FLi2O2V, (100)-oriented slab, ≈9-Å-thick layer, indices in the ordered crystal's lattice basis / DFT-PBEsol / theoretical band gap 0.0 eV
O4SiSn [Pmn21], (100)-oriented surface, 5.9 Å thick film / TPSS / electron affinity 6.0 eV
Nb2O5 [Pbam], neutral F in an interstitial position, simulation box of 28 atoms / DFT (r2SCAN) / theoretical widest gap near the Fermi level 1.747 eV / theoretical gap between filled and empty levels 1.747 eV [experimental value: undoped Nb2O5 (amorphous): band gap 3.4 eV]
WSi2, (110) film, about 11 Å thick, with Mo for the outermost W / DFT-PBEsol / density of states within about 0.2 eV of the Fermi level 0.434 states/eV per atom
zinc-blende CdSe, neutral vacant Cd site, simulation box of 32 atoms / DFT-PBE (remark: doubtful) / net spin moment of the cell 0.210 μB / largest spin moment on one atom 0.020 μB
PtNiGe2 [Pmc21], (010) surface, 18.2 Å film / r2SCAN+rVV10 / work function 4.8 eV
BiInS3 [P21/m] / PET-OMat-S (machine-learned potential) / formation energy -0.4 eV per atom
4H-CSi, (10-10)-oriented surface, d_slab = 8.0 Å, hydrogen termination / DFT (LDA) / electron affinity 2.5 eV
C2GaNb [P63mc], neutral vacant Ga site, supercell size: 32 atoms, reference: pure elements / PBE+rVV10L (remark: doubtful: it includes the strain energy of another functional's geometry) / formation energy 4.6 eV
HfN6Ti4Zr [C2/m], (100)-oriented surface, 4.6 Å thick film / DFT-PBEsol / density of states within about 0.2 eV of the Fermi level 0.501 states/eV per atom
CN3Nb4 [Cm], neutral vacant Nb site (next to 3 C and 3 N), simulation box of 24 atoms / DFT-PBE / mean outward shift of the defect site's first shell of neighbours 0.140 Å / largest shift of a host atom 0.152 Å
CaCl2 [Fm-3m], (110) surface, 9.4 Å film / DFT-PBE / electron affinity 1.9 eV
AlGa2InO6 [R3], neutral vacant Ga site (site 2 of 2), simulation box of 40 atoms / DFT-PBEsol / net spin moment of the cell 3 μB / largest spin moment on one atom 0.327 μB
HfO8Zr3 [Pmm2], neutral vacant O site (site 1 of 6), simulation box of 24 atoms / HSE06@PBE / theoretical widest gap near the Fermi level 3.536 eV / theoretical gap between filled and empty levels 1.852 eV
BiSb3Te6 [Cm], neutral Bi on the Te site (next to 2 Sb), simulation box of 30 atoms / PBE+D3 / density of states within about 0.4 eV of the Fermi level 0.222 states/eV per atom
Mg2CdAg3 [P-3m1] / PET-MAD-S 1.6 (machine-learned potential) / shear modulus (Hill average) 26.30 GPa / Young's modulus (Hill average) 70.03 GPa / highest zone-centre vibration of the computed cell 224.6 cm⁻¹ / energy of mixing from MgAg and CdAg in the Pm-3m structure -1.823 meV/atom / Poisson's ratio (Hill average) 0.331 / longitudinal speed of sound in a polycrystal 3.761 km/s
Ge5HfN8 [I-4], Sb substituting for Ge (site 2 of 2), 1 in 10 / DFT-PBEsol / substitution energy 2.2 eV
AsCrFe [P4/nmm] / DFT-PBEsol (remark: doubtful) / density of states within about 0.2 eV of the Fermi level 0.813 states/eV per atom / spin polarisation near the Fermi level 56.94 % / largest spin moment on one atom 1.784 μB / shear modulus (Hill average) 90.24 GPa / Young's modulus (Hill average) 231.5 GPa / elastic constant C11 308.9 GPa [experimental value: AsCrFe (P-62m): ordered moment 1.38 μB (single crystal, for Cr, 2.5 K, single-crystal neutron diffraction)]
Al4C6Hf3 [R-3m] / DFT-PBEsol / lattice constant a 3.301 Å / lattice constant c 48.65 Å
In [I4/mmm], (100)-oriented surface, 5.0 Å thick film / WC (remark: doubtful) / density of states within about 0.2 eV of the Fermi level 0.560 states/eV per atom
AlGaO6Sc2 [R3], Zr substituting for Sc (site 2 of 2), site fraction 1/8 / DFT (LDA) (remark: doubtful) / net spin moment of the cell 0.477 μB / largest spin moment on one atom 0.150 μB
CdHgBeZnS4 [Cm] / DFT (r2SCAN) / mean electron effective mass 0.19 electron masses
Bi2Te3 [R-3m], 2D form, 1-layer-thick film / PBE+D3(BJ) / formation energy -0.1 eV per atom
GeNiPtSi [Pmc21] / DFT-PBE / formation energy -0.5 eV per atom